monoclinic WNb2SnS8 in C2/m
functional: DFT (PBE)
volume: 22 Å³/atom

Tl3I2Br in P-6m2
functional: DFT (PBE)
lowest optical phonon at the zone centre (negative if imaginary): 20.40 cm⁻¹
mean electronic relative permittivity: 5.093

monoclinic ZrTiSi2 in P21/m
functional: RPBE
remark: doubtful: it includes the strain energy of another functional's geometry
formation energy: -0.8 eV/atom

Li2BiNbO6 in R3, +0.5% uniaxial strain along [0001]
functional: DFT-LDA
electron effective mass: 0.76 m_e

trigonal ScB2N3 in P3m1
functional: PET-OMat-S (machine-learned potential)
formation energy: -0.7 eV/atom

delta-WN in P-6m2, -1.2% biaxial strain in the (0001) plane
functional: DFT (PBE)
volume: 10 Å³/atom
experiment: unstrained WN (P-6m2): volume = 10.23 Å³/atom (diffraction)

Bi2Te3, 2D sheet
functional: rSCAN
electron affinity: 4.5 eV

rhombohedral MgOsO3 in R-3
functional: DFT (r2SCAN)
remark: doubtful: it includes the strain energy of another functional's geometry
formation energy: -1.7 eV/atom